Computed values

V₄Sr₂O₉F₂ [C2/m, monoclinic] by DFT-r2SCAN => maximum site-projected spin moment 0.980 Bohr magnetons
layered perovskite MnRb₂F₄, -0.75% isotropic strain within the (001) plane by DFT-PBEsol => maximum site-projected spin moment 4.484 Bohr magnetons, E(ε) − E(0) 0.741 meV atom⁻¹, mean biaxial stress (tension positive) -0.622 GPa
ordered ReSe₀.₅Te₁.₅ [P3m1, trigonal] by DFT-PBE (remark: doubtful) => maximum site-projected spin moment 0.757 Bohr magnetons
Ru₂MnO₄ [I4₁/amd, tetragonal] by DFT-r2SCAN => maximum site-projected spin moment 4.430 Bohr magnetons
FeBa₂B₂O₆ [P2₁/c, monoclinic] by PBE+U => maximum site-projected spin moment 3.740 Bohr magnetons
CrTl₂MgF₇ [Ima2, orthorhombic] by DFT-r2SCAN => maximum site-projected spin moment 2.870 Bohr magnetons
Ba3SrCo2O6 [Cc] by PBE+U => maximum site-projected spin moment 2.570 Bohr magnetons
Co₂V₈O₁₅F₅ [Amm2, orthorhombic] by DFT-r2SCAN => maximum site-projected spin moment 2.610 Bohr magnetons
MnLiO₂ [Pmmn, orthorhombic], +1% isotropic strain within the (010) plane by LAK => maximum site-projected spin moment 3.625 Bohr magnetons; vs measured: MnLiO2 (Pmmn): ordered moment = 3.69 μB (for Mn, at 11 K, by neutron diffraction, on a powder)
FeY₃B₇ [Cmcm, orthorhombic] by DFT-PBE => maximum site-projected spin moment 0.000 Bohr magnetons
ordered TiCl₁.₅Br₁.₅, sheet by DFT-PBE => maximum site-projected spin moment 0.789 Bohr magnetons
Eu2Cd2As3 [C2/m] by PBE+U => maximum site-projected spin moment 6.740 Bohr magnetons
spinel Rh₂MnO₄, +2.4% isotropic strain within the (001) plane by DFT-PBEsol => maximum site-projected spin moment 4.201 Bohr magnetons, mean biaxial stress (tension positive) 4.875 GPa
Ni₂LaB [P6₂22, hexagonal] by DFT-PBE => maximum site-projected spin moment 0.000 Bohr magnetons
Fe₄CdBaO₈ [Imm2, orthorhombic] by PBE+U => maximum site-projected spin moment 4.120 Bohr magnetons
FeSc₂Sr₂O₆ [P1, triclinic] by PBE+U => maximum site-projected spin moment 4.200 Bohr magnetons
SrAsFeMnO₆ [R3, rhombohedral] by DFT-PBE => maximum site-projected spin moment 3.761 Bohr magnetons
MnPbTe₂ [C2/m, monoclinic], same cell size and shape as CaMnTe₂ by DFT-PBE => maximum site-projected spin moment 4.154 Bohr magnetons
Sn₆ZnMn₆ [P6/mmm, hexagonal] by DFT-PBE => maximum site-projected spin moment 2.520 Bohr magnetons
MnLi₂F₆ [P4₂/mnm, tetragonal], -2.4% isotropic strain within the (001) plane by DFT-PBEsol => maximum site-projected spin moment 2.696 Bohr magnetons, E(ε) − E(0) 5.967 meV atom⁻¹, mean biaxial stress (tension positive) -3.277 GPa
MnLiF₃ [P2₁3, cubic] by DFT-r2SCAN (remark: not the ground state) => maximum site-projected spin moment 4.617 Bohr magnetons
Rh₄CuCoO₈ [F4̄3m, cubic], uniaxial strain ε = -2.25% along [001] by revPBE => maximum site-projected spin moment 2.469 Bohr magnetons
WCrTe4 [P-6m2], -2.4% biaxial strain in the (0001) plane by rev-vdW-DF2 (remark: doubtful: the cells may be in different spin or electronic states, so their differences needn't come from the stated change) => maximum site-projected spin moment 0.000 Bohr magnetons, E(ε) − E(0) -22.77 meV atom⁻¹, mean biaxial stress (tension positive) -0.310 GPa
V₅LaP₃ [Cmcm, orthorhombic] by DFT-PBE => maximum site-projected spin moment 0.000 Bohr magnetons
SbFeO₂F₂ [C2/c, monoclinic] by DFT-r2SCAN => maximum site-projected spin moment 4.190 Bohr magnetons
CuVBr₂F [P2/m, monoclinic], at p = 2.5 GPa by PBEsol+U => maximum site-projected spin moment 2.683 Bohr magnetons
Al₉Fe₂MnY [C2/m, monoclinic] by DFT-PBE => maximum site-projected spin moment 1.420 Bohr magnetons
RuCo₂Sr₅O₁₀ [I4/mmm, tetragonal] by PBE+U => maximum site-projected spin moment 2.330 Bohr magnetons
NiO [R3̄m, rhombohedral] by PBE+U => maximum site-projected spin moment 1.707 Bohr magnetons; vs measured: ordered moment = 2 μB (rhombohedral, for Ni, neutron diffraction)
Sn₆Mn₆Hf [P6/mmm, hexagonal] by DFT (LDA) => maximum site-projected spin moment 2.475 Bohr magnetons; vs measured: ordered moment = 2.18 μB (powder, for Mn, 2 K, neutron diffraction)
WCoSr₄O₈ [Cmmm, orthorhombic] by DFT-r2SCAN => maximum site-projected spin moment 2.690 Bohr magnetons
Mn2Te3O8 [C2/c] by DFT-r2SCAN => maximum site-projected spin moment 4.540 Bohr magnetons